La6Co6As17 (I-43m) was studied in PBE, where its formation energy equals -0.69 eV/atom. CsTlClF2 (Imm2) was studied in r2SCAN+D3(BJ) (remark: doubtful), where its mean electron effective mass equals 0.67 m_e. Within r2SCAN, GeSiO4 (P21/c) is found to have a shortest distance from Ge to its first shell of neighbours of 1.858 Å and a longest distance from Ge to its first shell of neighbours of 1.888 Å. Within r2SCAN, YInAlN3 (Imm2) (pressure: 8 GPa) is found to have a volume of 11.5 Å³/atom. D022 TaAl3 was studied in r2SCAN, where its lowest optical phonon at the zone centre (negative if imaginary) equals 163.3 cm⁻¹. Within PET-OMAD-S (machine-learned potential), IrPb (Pm-3m) is found to have a formation energy of 0.59 eV/atom. ScHfN2F (P-6m2) was studied in LDA (remark: doubtful: it includes the strain energy of another functional's geometry), where its formation energy equals -1.88 eV/atom. Ga2AlN3 (P3m1) was studied in HSE06@PBE, where its theoretical band gap equals 3.65 eV. Experiment gives Ga2AlN3 (alloy, P63mc) a band gap of 4.09 eV (film, photoluminescence peak). Within r2SCAN, Zr3SiO8 (P2/m) (pressure: 10 GPa) is found to have a lattice constant a of 4.597 Å, a lattice constant b of 3.122 Å, a lattice constant c of 9.311 Å, a density of 5.343 g/cm³, a mean distance to the nearest neighbour of 1.938 Å and a mean distance from the Zr site to its 6 nearest neighbours of 2.067 Å. CoPtAl2 (P4/mmm) (on the lattice of CoNiAl2) was studied in PBE, where its net magnetic moment equals 0.21 μB/atom. Ru3Nb2N5 (R-3m) was studied in PBE, where its density of states within about 0.2 eV of the Fermi level equals 0.682 states/eV per atom. SnGe (R-3m) (biaxially strained by +1% in the (0001) plane) was studied in GFN1-xTB (tight binding), where its volume equals 29.0 Å³/atom. CoNiB (Fmmm) (biaxially strained by -3.6% in the (100) plane) was studied in revTPSS, where its volume equals 8.1 Å³/atom. Ba3ZrTi2O9 (Amm2) (biaxially strained by +1% in the (001) plane) was studied in PET-OMAD-S (machine-learned potential), where its energy relative to the unstrained cell equals 2.713 meV/atom and its mean in-plane stress, positive in tension equals 3.208 GPa. Within r2SCAN, an atomically thin sheet of BiSbSeTe2 (εxx = +3%, other strain components zero, x ∥ shortest lattice vector) is found to have an electron affinity of 4.60 eV. Ag2Mg2CO (R3m) (+0.8% biaxial strain in the (0001) plane) was studied in PBEsol, where its lattice constant a equals 3.237 Å, its lattice constant c equals 29.71 Å, its density equals 5.400 g/cm³, its mean distance to the nearest neighbour equals 2.220 Å, its shortest distance from Mg to its first shell of neighbours equals 1.914 Å and its longest distance from Mg to its first shell of neighbours equals 2.258 Å. Al2PAs (R3m) was studied in SevenNet-l3i5+D3(BJ) (machine-learned potential), where its volume equals 21.4 Å³/atom. PbZn5Se3Te3 (P3m1) was studied in PET-OMAD-S+D3(BJ) (machine-learned potential), where its formation energy equals -0.36 eV/atom. ScGe2GaTe5 (P3m1) was studied in LDA, where its density of states within about 0.2 eV of the Fermi level equals 0.335 states/eV per atom. BiCl (C2/m) was studied in PET-OMAD-S+D3(BJ) (machine-learned potential) (remark: doubtful: it relaxed to a cell whose proportions differ from the given one's by over 8%), where its volume equals 28.0 Å³/atom. BaCaNb2O6 (P4/mmm) (biaxially strained by -1.5% in the (110) plane) was studied in PBEsol, where its theoretical band gap equals 0.00 eV. Zr5C2N3 (R-3m) (biaxially strained by -0.75% in the (0001) plane) was studied in PET-MAD-S 1.6 (machine-learned potential), where its volume equals 12.4 Å³/atom. Within revPBE, B2 IrAl is found to have a formation energy of -0.92 eV/atom. In experiments on IrAl (Pm-3m), the formation enthalpy is -185 kJ/mol (give or take 0.018, by direct synthesis calorimetry). GaAlN2 (R3m) (25% unlike-species pairs, R3m ordering) was studied in SevenNet-0 (machine-learned potential), where its formation energy equals -0.98 eV/atom.